DFT results

DFT (LDA) run on InSbSTe2 (R3m, rhombohedral) (remark: without LO-TO splitting) finished: highest zone-center phonon frequency = 213 cm⁻¹
DFT-PBE run on 2H-ZnS, +2% (0001) biaxial strain, out-of-plane dimension fixed finished: energy relative to the unstrained cell = 7.331 meV/atom, mean in-plane stress, positive in tension = 3.027 GPa
AM05 run on InYO3 (R32, rhombohedral) finished: volume = 13.6 Å³ per atom [experimental value: InYO3 (P63cm): volume = 13.86 Å³/atom (diffraction)]
DFT-PBE run on h-MgO (P6_3/mmc, hexagonal) finished: volume = 11.3 Å³ per atom [experimental value: MgO (Fm-3m): volume = 9.28 Å³/atom (77 K, diffraction)]
rigid-ion Morse (force field) run on ordered Ba0.5Sr0.5TiO3 (Amm2, orthorhombic), (001) in-plane biaxial strain of -1.2% (remark: doubtful) finished: volume = 12.2 Å³ per atom
SevenNet-l3i5 (machine-learned potential) run on RuZr2HfN2 (Amm2, orthorhombic) finished: lowest optical phonon at the zone centre (negative if imaginary) = -25.88 cm⁻¹
SevenNet-0+D3(BJ) (machine-learned potential) run on ordered CuIn0.5Al0.5O2 (P-3m1, trigonal) (remark: without LO-TO splitting) finished: highest zone-center phonon frequency = 758 cm⁻¹
DFT (LDA) run on Zr2CN (Fd-3m, cubic) finished: density of states within about 0.4 eV of the Fermi level = 0.253 states/eV per atom
r2SCAN+rVV10 run on ordered W0.5Mo0.5Se1.75Te0.25 (Cm, monoclinic) finished: hole mass (harmonic mean over directions) = 0.979 m_e
DFT-HSE06 run on HfPbBa2O6 (Fm-3m, cubic), lattice fixed to that of Ba2PbTiO6 finished: calculated band gap = 4.67 eV
r2SCAN+rVV10 run on BaSr2Zr3O9 (P4/mmm) finished: mean electron effective mass = 0.51 electron masses
HSE06@PBE run on monoclinic GaInO3 finished: calculated smallest direct gap = 3.421 eV [experimental value: band gap = 3.3 eV (β-Ga2O3 type, approximate)]
HSE06@PBE run on BiCs3Cl6 (Fm-3m, cubic) finished: calculated band gap = 4.88 eV
DFT-PBEsol run on Ta3LaPb3O12 (R3m, rhombohedral), uniaxial [0001] strain of -1% finished: mean electron effective mass = 0.66 electron masses
PBE+D3(BJ) run on ordered W0.5Mo0.5Se1.5Te0.5 (P3m1, trigonal), (0001) in-plane biaxial strain of +2% finished: strain normal to the (0001) plane = -0.824 %
PBE+D3(BJ) run on ordered Ge0.5Si0.5O2 (C2, monoclinic), at 12 gigapascals finished: mean electron effective mass = 0.51 electron masses
PW91 run on BaSb2O6 (P-31m), -1.2% biaxial strain in the (0001) plane finished: energy relative to the unstrained cell = 3.467 meV/atom, mean in-plane stress, positive in tension = -2.832 GPa
non-SCC DFTB (tight binding) run on beta-quartz SiO2, uniaxial [0001] strain of -0.75% finished: volume = 13.0 Å³ per atom [experimental value: unstrained SiO2 (P6222): volume = 13.23 Å³/atom (diffraction)]
DFT-PBEsol run on ZrMoS4, isolated sheet, lattice fixed to that of HfZrS4 finished: work function = 5.65 eV
DFT (LDA) run on ordered HgTe0.5S0.5 (Ima2, orthorhombic) finished: density of states within about 0.2 eV of the Fermi level = 0.409 states/eV per atom
DFT-r2SCAN run on Sn3Ge3As8 (R3), -3% uniaxial strain along [0001] finished: energy relative to the unstrained cell = 6.529 meV/atom, uniaxial stress, positive in tension = -2.712 GPa
WC run on CoPt3B4 (Pm, monoclinic) finished: density of states within about 0.2 eV of the Fermi level = 0.245 states/eV per atom
r2SCAN+rVV10 run on NbAlO4 (P-4m2, tetragonal) finished: volume = 9.9 Å³ per atom
DFT-PBE run on ordered BaZr0.5Ti0.5O3 (Pmm2, orthorhombic) (remark: doubtful) finished: hole mass (harmonic mean over directions) = 1.375 m_e
DFT-PBEsol run on Al4NiCoRh2 (P4/mmm, tetragonal) finished: density of states within about 0.2 eV of the Fermi level = 0.514 states/eV per atom, spin polarisation near the Fermi level = 12.04 %, largest spin moment on one atom = 0.203 μB
LAK run on FeTiSr2O6 (Fm-3m, cubic) (remark: doubtful) finished: volume = 12.0 Å³ per atom
DFT-r2SCAN run on In2GaAlSe6 (P-6m2), at 0.5 GPa finished: calculated band gap = 0.00 eV
HSE06@PBE run on hexagonal WO3 (P6/mmm, hexagonal), shear strain of +3% between the [11-20] and [1-100] directions finished: calculated smallest direct gap = 2.841 eV [experimental value: unstrained WO3 (P21/c): smallest direct gap = 3.5 eV (direct optical gap, photoelectrochemical)]
DFT-PBEsol run on AgRu2Ta (Fm-3m, cubic) finished: density of states within about 0.2 eV of the Fermi level = 1.312 states/eV per atom, mean Fermi velocity = 3.043 10⁵ m/s
AM05 run on ScAlGa2O6 (R3) finished: mean electron effective mass = 0.38 electron masses
DFT-PBE run on Ga2AlSb3 (Imm2), at 6 GPa finished: lattice constant a = 4.267 Å, lattice constant b = 12.76 Å, lattice constant c = 5.992 Å, density = 5.414 g/cm³, mean distance to the nearest neighbour = 2.600 Å, shortest distance from Ga to its first shell of neighbours = 2.598 Å
PBE0 run on ordered Cd0.5Zn0.5S0.5Se0.5 (P3m1, trigonal), -2.25% (0001) biaxial strain, out-of-plane dimension fixed finished: calculated smallest direct gap = 2.522 eV [experimental value: Cd0.5Zn0.5S0.5Se0.5 (wurtzite, P63mc): band gap = 2.45 eV (film, 300 K, optical transmission)]